| compound | space group | case | method | remark | result | experiment |
|---|---|---|---|---|---|---|
| BaTi2O5 | C2/m | - | HSE | doubtful: the cells may differ in a second way, such as a distortion that only some of them made, so their differences needn't come from the stated change | computed energy gap 3.32 eV | BaTi2O5 (C2): optical gap 3.4 eV (roughly, at an unstated temperature, from the optical absorption edge, on a single crystal) |
| monoclinic lead tin zinc selenide (Pb2SnZnSe4) | Pm, monoclinic | - | r²SCAN | - | electron effective mass 0.48 m0 | - |
| cubic Cs1 Po1 | F-43m, cubic | - | PET-MAD-S 1.6 (machine-learned potential) | - | mean atomic volume 98.5 Å^3/atom | - |
| hexagonal intermetallic Ti3Ru2In3 | P-62m, hexagonal | - | GGA-PBEsol | - | mean atomic volume 17.2 Å^3/atom | - |
| triclinic C6H14N4O4Se2 | P-1, triclinic | - | r²SCAN+D3(BJ)-ATM | - | mean atomic volume 10.7 Å^3/atom | - |
| tetragonal cesium manganese fluoride (Cs2MnF4) | I4/mmm, tetragonal | - | HSE | not the ground state | elastic stiffness coefficient c33 45.76 GPa; elastic stiffness coefficient c44 9.95 GPa; largest single-site spin moment (m_max) 4.447 Bohr magnetons; polycrystalline Poisson's ratio ν (Hill average) 0.302; polycrystalline longitudinal elastic wave velocity v_l 3.317 km s⁻¹; polycrystalline transverse sound velocity 1.765 km s⁻¹ | - |
| rhombohedral intermetallic V3Mn4Ga | R-3m, rhombohedral | using the V3Mn4Si cell parameters | r²SCAN | doubtful | magnetic moment 0.31 Bohr magnetons per atom | - |
| monoclinic intermetallic Pd3Co2In2 | C2/m, monoclinic | -3% isotropic strain within the (100) plane | r²SCAN | - | magnetic moment 0.52 Bohr magnetons per atom | - |
| monoclinic intermetallic Co10CuPd | Cm, monoclinic | - | LDA | - | computed energy gap 0.00 eV | - |
| trigonal magnesium indium sulfide (MgIn2S3) | P-3m1, trigonal | using the MgY2S3 cell parameters | r²SCAN | - | electronic DOS in a window of about ±0.2 eV centered on the Fermi energy 0.364 states/eV per atom; G_Hill 31.33 GPa; aggregate Young's modulus Y (VRH) 83.10 GPa; elastic stiffness coefficient c11 119.2 GPa; elastic stiffness coefficient c12 52.25 GPa; elastic stiffness coefficient c13 63.50 GPa | - |
| orthorhombic zirconium ruthenium silicide (ZrRuSi) | Pnma, orthorhombic | -2.4% [001] uniaxial strain | r²SCAN | - | lattice parameter along the a axis 6.571 angstrom; lattice parameter b 4.139 angstrom; length of lattice vector c 7.087 angstrom; volumetric mass density 7.594 g/cm^3; ⟨d_NN⟩ 2.565 angstrom; minimum first-shell coordination distance d_min of Ru 2.429 angstrom | - |
| hexagonal O4 P1 Y1 | P6222, hexagonal | - | r²SCAN | - | mean atomic volume 20.4 Å^3/atom | O4 P1 Y1 (I41/amd): volume 11.87 Å³/atom (diffraction) |
| trigonal C4 Hf1 Si1 Zr2 | P3m1, trigonal | at p = 5 GPa | GGA-PBEsol | - | electron effective mass 0.49 m0 | - |
| Zn5CdSiO8 | Immm | - | HSE | - | optical absorption threshold at 10 per micron 4.763 eV; power reflection coefficient at 589 nm 9.762 %; n(589 nm) 1.909; k at 589 nm 0.000; n(193 nm) 2.204; k at 193 nm 0.448 | - |
| PbGe3O8 | C2/m | -1.6% uniaxial strain along [010] | GGA-PBEsol | - | mean atomic volume 10.4 Å^3/atom | - |
| rhombohedral platinum nickel silicide (Pt2NiSi3) | R3m, rhombohedral | - | PET-OMat-S (machine-learned potential) | - | incompressibility 151 GPa | - |
| cubic intermetallic TaCu | Pm-3m, cubic | - | MACE-MPA-0 (machine-learned potential) | - | mean atomic volume 14.8 Å^3/atom | - |
| triclinic C14H16Cu2N8S4 | P-1, triclinic | at p = 1.5 GPa | r²SCAN+rVV10 | - | mean atomic volume 9.9 Å^3/atom | C14H16Cu2N8S4 (P-1) at ambient pressure: volume 11.05 Å³/atom (100 K, diffraction) |
| Au4In3Sb | Cmmm | - | GGA-PBEsol | doubtful: it relaxed to a cell whose proportions differ from the given one's by over 8% | electronic DOS in a window of about ±0.4 eV centered on the Fermi energy 0.400 states/eV per atom; relative energy E_rel (reference: I4/mmm ordering) 4.143 meV per atom | - |
| RuNiCu3Al5 | P4mm | - | r²SCAN | - | incompressibility 157 GPa | - |
| MoAs2 | Cmc21 | -2% biaxial strain in the (001) plane | r²SCAN-L | - | mean atomic volume 16.9 Å^3/atom | unstrained MoAs2 (C2): volume 16.77 Å³/atom (diffraction) |
| orthorhombic Al2 Bi1 In1 P2 | Imm2, orthorhombic | using the InAl2P2Sb cell parameters | HSE | - | computed direct band gap 0.720 eV | - |
| tetragonal copper gallium tin selenide (CuGaSnSe4) | I-4, tetragonal | -2% isotropic strain within the (001) plane | PET-OMat-S (machine-learned potential) | - | strain-induced change in total energy 3.126 meV per atom; direction-averaged in-plane stress σ_ip (positive for tension) -0.993 GPa | - |
| tetragonal intermetallic Cr4Sn | I4/m, tetragonal | - | r²SCAN | - | electronic DOS in a window of about ±0.2 eV centered on the Fermi energy 0.476 states/eV per atom; G_Hill 115.9 GPa; aggregate Young's modulus Y (VRH) 296.1 GPa; elastic stiffness coefficient c11 374.4 GPa; elastic stiffness coefficient c12 136.2 GPa; elastic stiffness coefficient c13 147.4 GPa | - |
| rhombohedral Ca1 O3 Sb1 | R-3, rhombohedral | - | HSE | - | computed direct band gap 3.087 eV; median optical transition energy E_med 7.485 eV | - |
| thortveitite-type Sc2Si2O7 | - | - | r²SCAN | - | computed direct band gap 5.300 eV | - |
| orthorhombic intermetallic MnPd3Au4 | Immm, orthorhombic | - | r²SCAN | - | magnetic moment 0.60 Bohr magnetons per atom | - |
| double perovskite Ca2LaNbO6 | - | +0.5% [001] uniaxial strain | r²SCAN | - | mean atomic volume 14.0 Å^3/atom | - |
| tetragonal copper gold aluminum selenide (CuAuAl2Se4) | I-4, tetragonal | at p = 2 GPa | HSE | - | mean atomic volume 22.4 Å^3/atom | - |
| tetragonal Co1 N1 Nb1 O1 | P4/nmm, tetragonal | - | LDA (VWN) | - | electronic DOS in a window of about ±0.2 eV centered on the Fermi energy 0.435 states/eV per atom | - |
| hexagonal intermetallic Ti6PtAl2 | P-62m, hexagonal | - | GGA-PBEsol | - | enthalpy of formation -0.42 eV per atom | - |
| orthorhombic nickel germanide (NiGe2) | Cmce, orthorhombic | +2% isotropic strain within the (010) plane | optB88-vdW | - | electronic DOS in a window of about ±0.4 eV centered on the Fermi energy 0.382 states/eV per atom | - |